DFT results

formula  symmetry  case  expt.  theory  remark  result
Ta2MoN3  R32  -1% uniaxial strain along [0001]  -  PET-MAD-S 1.6 (machine-learned potential)  -  average volume per atom 10.5 Å^3/atom
sodium manganese hydride (Na3MnH6)  #148  -3.6% biaxial strain parallel to (11-20)  -  PBEsol  -  magnetization M 0.20 μB/atom
AlNbO4  P2/c  -  -  HSE06+BSE  -  binding energy E_b of the lowest-energy direct exciton 0.734 eV; spectral position of the lowest-energy bright exciton 4.388 eV; index of refraction at 589 nm (excitons included) 2.278
Rb4SSe  P4/mmm  +0.5% biaxial strain in the (001) plane  -  r2SCAN  -  lattice constant a 5.617 angstrom; c-axis length 7.890 angstrom; calculated density 3.021 g/cc; average nearest-neighbor distance 3.411 angstrom; minimum first-shell coordination distance d_min of Rb 3.401 angstrom; distance from Rb to its farthest first-shell neighbor 4.054 angstrom
Sr-Ba-La-Zn compound Sr8BaLaZn2  #139  -  -  vdW-DF2  -  mean density of states in a window of roughly ±0.4 eV centred on E_F 1.482 states/eV per atom
Cd3 S1 Se4 Zn2  #160  -  -  PBEsol  -  electron effective mass m* 0.07 m0
AlTi  Cmme  -  -  HSE06  -  mean density of states in a window of roughly ±0.2 eV centred on E_F 0.675 states/eV per atom; ⟨v_F⟩ 2.974 10⁵ m/s
Lu2 O5 Sr3 Te1  #123  constrained to the Sr3Sc2O5Te lattice  -  LDA  -  calculated smallest valence-to-conduction band gap at the same k-point 2.134 eV
Zr-Pt-Ni compound ZrPtNi4  #216  -  -  PBEsol  -  lowest Γ-point phonon frequency excluding acoustic modes (imaginary reported as negative) 125.0 cm⁻¹
cadmium tin sulfide (CdSnS2)  #12  -  -  PBEsol  without LO-TO splitting  ω_max(Γ) 241 cm⁻¹
SnGeSTe  R3m  -  -  HSE06  doubtful: the k-points may have missed a band edge, or a crossing of bands  calculated band gap 0.42 eV
zinc-blende gallium monoarsenide  -  -  band gap = 1.42 eV (cubic, direct)  HLE17  -  calculated smallest valence-to-conduction band gap at the same k-point 0.593 eV
Co-Pt compound CoPt3  #221  -3% biaxial strain parallel to (001)  unstrained Co0.25Pt0.75 (Pm-3m): saturation moment per atom = 0.61 μB  HSE06  -  magnetization M 0.85 μB/atom
ordered Cs0.5Rb0.5Te  #26  +2% biaxial strain parallel to (001)  -  r2SCAN  without LO-TO splitting  ω_max(Γ) 167 cm⁻¹
lanthanum oxyselenide  #139  -  -  r2SCAN  -  lowest Γ-point phonon frequency excluding acoustic modes (imaginary reported as negative) 72.10 cm⁻¹; average lattice thermal conductivity at 300 K 8.586 W m⁻¹ K⁻¹; lattice thermal conductivity perpendicular to the c axis at 300 K 10.63 W m⁻¹ K⁻¹; c-axis phonon thermal conductivity κ_ph at T = 300 K 4.489 W m⁻¹ K⁻¹; isotopically pure lattice thermal conductivity κ_pure at 300 K, averaged over x, y and z 8.761 W m⁻¹ K⁻¹
barium magnesium oxide (BaMg2O3)  #71  -  -  G0W0+BSE  -  binding energy E_b of the lowest-energy direct exciton 0.504 eV; index of refraction at 589 nm (excitons included) 1.992
Sr-Mg-Y compound SrMg2Y  #123  -  -  vdW-DF3-opt2  -  E_form -0.07 eV per atom
B1 O4 V1  #141  -  -  PBEsol  -  average volume per atom 7.9 Å^3/atom
hafnium(IV) silicate  #141  +3% biaxial strain parallel to (001)  -  r2SCAN  -  ΔE vs. the undeformed cell 22.89 meV/atom; mean in-plane normal stress in the tension-positive convention 10.56 GPa
strontium dioxide  #71  +2% strain along [100], no Poisson relaxation  -  HSE06  -  calculated band gap 4.24 eV
Sr-Ir-Ga compound SrIr3Ga2  #191  -  -  PET-OMat-S (machine-learned potential)  -  lowest Γ-point phonon frequency excluding acoustic modes (imaginary reported as negative) -54.68 cm⁻¹
strontium copper oxide (SrCu3O4)  #65  under uniaxial strain of -0.5% in the [010] direction  -  MACE-MPA-0 (machine-learned potential)  -  ΔE vs. the undeformed cell 0.242 meV/atom; uniaxial normal stress (compression negative) -1.122 GPa
Ag1 As1 S4 Sn1  #74  -  -  PBEsol  -  θ_D from elastic constants 254.3 K
lanthanum scandium sulfide (LaScS3)  #63  constrained to the LaYS3 lattice  -  DD-RSH-CAM  -  calculated band gap 1.82 eV